{"formula": "PtAg2", "sg": "Immm", "xc": "DFT-r2SCAN", "average volume per atom [A^3/atom]": 16.5}
{"formula": "Zr9N10", "sg": "R-3m, rhombohedral", "xc": "DFT-r2SCAN", "average volume per atom [A^3/atom]": 12.0}
{"formula": "LiPtSc6I12", "sg": "R-3, rhombohedral", "xc": "r²SCAN+rVV10", "average volume per atom [A^3/atom]": 32.5}
{"formula": "ZrTiN2", "sg": "P4/mmm, tetragonal", "xc": "DFT-r2SCAN", "average volume per atom [A^3/atom]": 10.9}
{"formula": "HfZrCu2GeSi", "sg": "I4mm", "xc": "DFT-r2SCAN", "average volume per atom [A^3/atom]": 15.7}
{"formula": "ZrTiSi", "sg": "P4/nmm, tetragonal", "xc": "DFT-r2SCAN", "average volume per atom [A^3/atom]": 17.7}
{"formula": "CsTiO(OH)3", "sg": "R-3m, rhombohedral", "xc": "DFT-HSE06", "average volume per atom [A^3/atom]": 15.6}
{"formula": "La2In3Bi3", "sg": "Pmmm, orthorhombic", "xc": "r²SCAN+rVV10", "average volume per atom [A^3/atom]": 28.9}
{"formula": "Mg3Co2Ge", "sg": "Fd-3m", "xc": "DFT-r2SCAN", "average volume per atom [A^3/atom]": 15.6}
{"formula": "Sr2SbAs3O12", "sg": "C2/m", "xc": "DFT-HSE06", "average volume per atom [A^3/atom]": 12.9}
{"formula": "Cu2BeSiTe4", "sg": "I-42m, tetragonal", "xc": "DFT-HSE06", "average volume per atom [A^3/atom]": 25.2}
{"formula": "silver metavanadate (AgVO3)", "sg": "Pnma, orthorhombic", "measured": "AgVO3 (C2/c): volume 14.08 Å³/atom (diffraction)", "xc": "DFT-r2SCAN", "average volume per atom [A^3/atom]": 14.4}
{"formula": "Ag7MnTiV7O8F32", "sg": "P1, triclinic", "xc": "DFT-r2SCAN", "average volume per atom [A^3/atom]": 13.0}
{"formula": "Ca3TaF11", "sg": "P-1, triclinic", "xc": "r²SCAN+rVV10", "average volume per atom [A^3/atom]": 12.3}
{"formula": "Mg2NiO4", "sg": "Cmmm", "xc": "DFT-HSE06", "average volume per atom [A^3/atom]": 10.0}
{"formula": "Mg", "sg": "Fd-3m", "measured": "Mg (P63/mmc): volume 23.24 Å³/atom (diffraction)", "xc": "r²SCAN+rVV10", "average volume per atom [A^3/atom]": 23.1}